| crystal | symmetry | system | experimental value | theory | remark | result |
|---|---|---|---|---|---|---|
| cubic barium titanate | - | - | band gap 3.41 eV (thermal gap from high-temperature equilibrium conductivity (above 600 C), conductivity minimum vs PO2) | GW (G0W0 from PBE) | - | calculated energy gap 3.05 eV |
| SnCdSeTe | P4/mmm | with the lattice vectors of SnGeSeTe | - | PET-OMAD-S (machine-learned potential) | without LO-TO splitting | highest Γ-point phonon frequency 135 1/cm |
| Al4As3P | P-43m | - | - | PET-OMat-S+D3(BJ) (machine-learned potential) | - | bulk modulus K 76 GPa |
| Nb2Co3Ag | R-3m | under uniaxial strain of -0.5% in the [1-100] direction | - | DFT-PBE | doubtful | net spin moment 0.79 μB/atom |
| BaSrZr2O6 | Amm2 | +1% equibiaxial strain in (001) | - | rigid-ion Morse (force field) | doubtful | V/N 14.8 A^3/atom |
| MgMnZnN3 | Cc | - | - | DFT-PBEsol | - | net spin moment 0.32 μB/atom |
| cubic sodium selenoantimonate | - | - | - | PET-OMAD-S (machine-learned potential) | - | bulk modulus K 21 GPa |
| CaIn2 | P63/mmc | (0001) in-plane biaxial strain of +2.4%, no out-of-plane cell relaxation | - | revTPSS | - | density of states within about 0.2 eV of the Fermi energy 0.197 states/eV per atom |
| BaSrAsI | R3m | - | - | GLLB-SC | doubtful | hole effective mass (harmonic mean over directions) 0.903 mₑ |
| RbLiAu2 | P4/mmm | at 2 GPa | - | DFT-PBE | - | V/N 22.6 A^3/atom |
| CuBr | - | sheet, on the lattice of CuI | - | DFT-PBEsol | - | mean nearest-neighbour distance 2.418 Å; thickness excluding van der Waals radii 3.417 Å; mean Br-site bond distance (CN = 4) 2.525 Å |
| HgSnS2 | - | sheet | - | DFT-PBE | - | calculated smallest direct gap 0.491 eV |
| HfSi3C2Ge2 | P3m1 | - | - | MACE-MPA-0 (machine-learned potential) | - | V/N 15.1 A^3/atom |
| Si2GeSn | P3m1 | - | - | DFT (LDA) | - | density of states within about 0.2 eV of the Fermi energy 0.119 states/eV per atom |
| HfGe2SiO8 | Cmm2 | - | - | PET-OMat-S (machine-learned potential) | - | V/N 10.1 A^3/atom |
| BiSb | R3m | - | - | DFT (LDA) | - | softest optical mode frequency at q = 0 (negative if unstable) 84.60 1/cm |
| Sr2RuSnO6 | C2/m | - | - | DFT-PBE | - | density of states within about 0.2 eV of the Fermi energy 0.480 states/eV per atom; near-E_F spin polarization -99.88 %; largest atomic spin magnetic moment 1.450 μ_B |
| K4PbO4 | P-1 | - | volume 20.79 Å³/atom (diffraction) | DFT-PBE | - | V/N 22.3 A^3/atom |
| Sn4Ge3Si3 | Imm2 | - | - | DFT-PBE | doubtful | density of states within about 0.2 eV of the Fermi energy 0.078 states/eV per atom |
| Cd4SSeTe2 | Pm | - | - | DFT-r2SCAN | - | CBM effective mass 0.11 mₑ |
| cobalt aluminate spinel | - | - | - | DFT (LDA) | doubtful | CBM effective mass 2.20 mₑ |
| HfVTiO6 | P3m1 | 10 GPa | - | DFT (LDA) | - | relative volume change -3.195 % |
| TaSiC2 | P3m1 | - | - | MACE-MPA-0 (machine-learned potential) | - | V/N 12.3 A^3/atom |
| CdPbSe2 | P4mm | 2 GPa | - | r2SCAN+rVV10 | - | lattice constant a 5.205 Å; lattice parameter c 3.831 Å; ρ_calc 7.640 g/cc; mean nearest-neighbour distance 2.760 Å; shortest center-to-vertex distance in the Se coordination polyhedron 2.671 Å; longest Se–X distance (X = first-shell neighbor) 2.671 Å |